Computed values

According to rVV10, the neutral V<sub>O</sub> defect (next to 1 Ge, 2 Mg and 1 Sn) in MgSn<sub>2</sub>GeO<sub>4</sub> (Pm) (simulation box of 32 atoms) has an average outward displacement of the defect's nearest neighbors of 0.056 Å and a largest host-atom relaxation distance of 0.228 Å. According to HSE06, the (11-20) surface of AgGaNBr (R3m) (10.0 Å film) has an electron affinity χ of 5.4 eV. At the MACE-MPA-0 (machine-learned potential) level, Zr<sub>6</sub>FeTeS (P-6) shows a cell volume per atom of 20 A^3/atom. According to MACE-MPA-0 (machine-learned potential), Ni3Sn4 (C2/m) has a cell volume per atom of 18 A^3/atom. In the lab, it shows a volume of 17.86 Å³/atom (diffraction). At the HSE06@PBE level, Zn6S4SeTe (P3m1) shows a computed highest occupied to lowest unoccupied eigenvalue gap of 1.071 eV. At the PBEsol level, a 2D slab of Sc<sub>4</sub>Se<sub>2</sub>TeS<sub>3</sub> shows a mean NN distance of 2.588 Å, a thickness between the outermost atoms of 6.373 Å, an a of 3.766 Å, a b-axis length of 6.504 Å, an avg. distance from Te to its 3 NNs of 2.795 Å and an avg. distance from S to its 3 NNs of 2.623 Å. At the PBE level, tetragonal WSi2 (I4/mmm) (remark: doubtful: it includes the strain energy of another functional's geometry) shows a heat of formation of -0.3 eV/atom. Experiment gives it a formation enthalpy of -92.9 kJ/mol (tetragonal). According to r2SCAN, FeCo<sub>2</sub>(001) (Cmcm) (10.2 Å thick) has an E<sub>vac</sub> − E<sub>F</sub> of 5.0 eV. At the r2SCAN level, Cd<sub>3</sub>PbS<sub>2</sub>Se<sub>2</sub> (I4/mmm) shows an electronic density of states near the Fermi level (within about 0.4 eV) of 0.077 states/eV per atom. At the LDA level, CoNiSi4 (Pmmn) shows a cell volume per atom of 12 A^3/atom. At the PBE level, Sr2MgH6 (P-3m1) shows a computed VBM–CBM gap of 2.7 eV. At the PBE level, SrPbTi<sub>2</sub>O<sub>6</sub> (Pmm2) shows a computed widest DOS gap near the Fermi level E<sub>F</sub> of 2.258 eV and a computed highest occupied to lowest unoccupied eigenvalue gap of 2.258 eV. In experiments on Pb0.5Sr0.5TiO3 (alloy), the optical gap is 3.55 eV (film).